triclinic C4N5Se3 (space group P-1, #2)
functional: vdW-DF2
computed bandgap energy: 0.00 eV

tetragonal Ba2Ag3Se2Te2 (space group I4/mmm, #139)
functional: HSE06 hybrid DFT
computed bandgap energy: 0.00 eV

tetragonal AgAlSe2 (silver aluminium selenide) (space group P4_2/m, #84)
functional: WC
computed bandgap energy: 2.58 eV
lab value: AgAlSe2 (I-42d): band gap 2.7 eV (powder, diffuse reflectance)

orthorhombic SnBrI (space group Pnma, #62), (001) plane strained biaxially by +0.5%
functional: DD-PBE0
computed bandgap energy: 3.16 eV

monoclinic HfNb3Si2Ge2 (space group Pm, #6), strained +3.6% in shear between [001] and [010]
functional: r2SCAN meta-GGA
computed bandgap energy: 0.00 eV

L12 Pt3In (space group Pm-3m), -0.8% uniaxial strain along [110]
functional: WC
computed bandgap energy: 0.00 eV
lab value: unstrained Pt3In (Cu3Au type, Pm-3m): band gap 0 eV (a metal, no gap)

tetragonal KLaHf2O6 (space group P4/mmm, #123), lattice parameters set to KLaTi2O6 values
functional: r2SCAN meta-GGA
computed bandgap energy: 4.27 eV

monoclinic CrPd6Au2 (space group C2/m, #12)
functional: DFT (PBEsol)
remark: not the ground state
computed bandgap energy: 0.00 eV

H2InCl5 (space group P1)
functional: DFT-LDA
computed bandgap energy: 3.39 eV

monoclinic BaAs2H8 (space group C2/m, #12)
functional: HSE06+D3
remark: doubtful: it relaxed to a cell whose proportions differ from the given one's by over 8%
computed bandgap energy: 2.78 eV

orthorhombic CdSe (cadmium selenide) (space group Cmcm, #63)
functional: r2SCAN meta-GGA
computed bandgap energy: 0.32 eV
lab value: CdSe (phase not stated): band gap 1.82 eV (77 K)

tetragonal Li3VO4 (lithium orthovanadate) (space group I-42m, #121)
functional: HSE06 hybrid DFT
computed bandgap energy: 5.83 eV
lab value: Li3VO4 (Pmn21): optical gap 3.87 eV (single crystal, UV-visible transmission edge)

tetragonal Zr2PtCo3Si4 (space group P-4m2, #115)
functional: HISS+SOC
computed bandgap energy: 0.00 eV

Al4BAs5 (space group I-4m2), on the lattice of Al4BP5
functional: r²SCANh
computed bandgap energy: 1.49 eV

rhombohedral Tl3WO3F3 (space group R3, #146)
functional: BLYP
computed bandgap energy: 3.63 eV

tetragonal ordered YSc0.5Al0.5N2 (space group I-4m2, #119)
functional: HSE06 hybrid DFT
computed bandgap energy: 1.47 eV

monoclinic ordered Hg0.8Zn0.2Se0.2Te0.8 (space group Cm, #8)
functional: MS-PBEl
computed bandgap energy: 0.00 eV

WNb2O6 (space group C222)
functional: PBEsol+DMFT
computed bandgap energy: 0.00 eV

rhombohedral Sc2Ru3Co (space group R-3m, #166), +2% strain along [0001], no Poisson relaxation
functional: HSE06 hybrid DFT
computed bandgap energy: 0.00 eV

monoclinic Al3TeSe2 (space group C2/m, #12)
functional: HSE06+D3
computed bandgap energy: 2.42 eV

anticotunnite magnesium germanide, (001) plane strained biaxially by -0.8%
functional: AM05
computed bandgap energy: 0.00 eV
lab value: unstrained Mg2Ge (antifluorite, Fm-3m): band gap 0.54 eV (298 K, indirect)

orthorhombic Ba6HfSn3O14 (space group Amm2, #38)
functional: DFT (PBEsol)
computed bandgap energy: 2.77 eV

orthorhombic AgSbS2 (silver antimony sulfide) (space group Pnma, #62), (010) plane strained biaxially by +1%
functional: DD-r²SCANH
computed bandgap energy: 1.93 eV
lab value: unstrained AgSbS2 (miargyrite, monoclinic, Cc): band gap 1.72 eV (powder, diffuse reflectance spectroscopy)

WGe4C5 (space group R3m)
functional: r2SCAN meta-GGA
computed bandgap energy: 0.00 eV

orthorhombic ordered Ca2Sn0.5Si0.5O4 (space group Cmmm, #65), lattice parameters set to Ca4SiGeO8 values
functional: WC
computed bandgap energy: 4.22 eV

orthorhombic bismuth(III) selenide, (001) biaxial strain, ε∥ = +1.5%, ε⊥ = 0
functional: evGW0@r²SCAN
remark: doubtful: the step to a band edge, which was taken from another method's bands, may not hold here
computed bandgap energy: 1.45 eV
lab value: unstrained Bi2Se3 (phase not stated): band gap 0.3 eV (approximate value)

NaCrS2 (space group P-3m1)
functional: PBEsol+DMFT
computed bandgap energy: 1.55 eV

monoclinic ZrPtS4 (space group P2/m, #10), (100) plane strained biaxially by +2%
functional: rev-vdW-DF2
computed bandgap energy: 0.53 eV

tetragonal MgMnSe2 (space group P-4m2, #115), (001) plane strained biaxially by +1%
functional: evGW@r²SCAN
computed bandgap energy: 3.18 eV

Ba3GeO (space group Pm-3m)
functional: HSE06 hybrid DFT
computed bandgap energy: 0.00 eV
lab value: Ba3GeO (orthorhombic inverse perovskite, Pnma): band gap 0.58 eV (ceramic, 300 K, diffuse reflectance)

triclinic C3H5N9 (space group P-1, #2), external pressure of 4.5 GPa
functional: PBE0
computed bandgap energy: 5.04 eV

rhombohedral Cd2ScBiO6 (space group R3, #146)
functional: HSE06 hybrid DFT
computed bandgap energy: 2.71 eV